[HSE06] AsGa2P (P3m1, No. 156), biaxial ε_∥ = +1%, (0001) plane: calculated smallest direct gap = 1.534 eV [expt.: GaP0.5As0.5 (alloy, F-43m): smallest direct gap 2.04 eV (polycrystal, 1e+17 carriers per cm³, 300 K, electroreflectance)]
[LDA] Al3Ga2Sb5 (I-4m2, No. 119): calculated smallest direct gap = 0.515 eV
[HSEsol] Ag2KPSe4 (I-42m, No. 121): calculated smallest direct gap = 1.839 eV
[HSE06] BiCsNa2 (R-3m, No. 166): calculated smallest direct gap = 0.332 eV
[GLLB-SC] beta-PbO (Pbcm), +0.5% biaxial strain in the (100) plane: calculated smallest direct gap = 4.101 eV [expt.: unstrained PbO (P4/nmm): smallest direct gap 2.84 eV (300 K, optical absorption)]
[r²SCAN] Al2SnO5 (Cmcm): calculated smallest direct gap = 4.136 eV
[evGW@r2SCAN] KS3Tl (Cmc21, No. 36), shear strain of +2.25% between the [001] and [010] directions: calculated smallest direct gap = 2.465 eV
[HSE06] F6Li2Te (P-31m, No. 162): calculated smallest direct gap = 5.600 eV